MgSe2 [Pnnm] | r²SCAN | volume per atom 23.1 Å3/atom
Al2GaIn2P5 [I-4m2] | PBEsol | volume per atom 22.2 Å3/atom
stannous chloride (SnCl2) [C2/m], (100) in-plane biaxial strain of -1.2% | r2SCAN+rVV10 | volume per atom 27.0 Å3/atom [experiment: unstrained SnCl2 (Pnma): volume = 26.49 Å³/atom (diffraction)]
AgNi3Al4 [Cmmm] | LAK | volume per atom 13.3 Å3/atom
MgPb3Se4 [R-3m] | PET-MAD-S 1.6 (machine-learned potential) | volume per atom 27.2 Å3/atom
AgKF2 [P63/mmc], (11-20) in-plane biaxial strain of -3% | PBEsol | volume per atom 15.8 Å3/atom
IrBa2H5 [I4mm] | PBEsol | volume per atom 15.8 Å3/atom
LiNaK2S2 [P-4m2] | PBEsol | volume per atom 23.4 Å3/atom
Zn3Cd2SSe4 [Cm] | LDA | volume per atom 23.3 Å3/atom
SnTiHfS6 [R3] | vdW-DF2 | volume per atom 24.2 Å3/atom
Al4InP2N3 [R3m] | r²SCAN | volume per atom 15.1 Å3/atom
Bi4Sb2S3 [P-3m1], (0001) in-plane biaxial strain of +2.25% | LDA | volume per atom 27.3 Å3/atom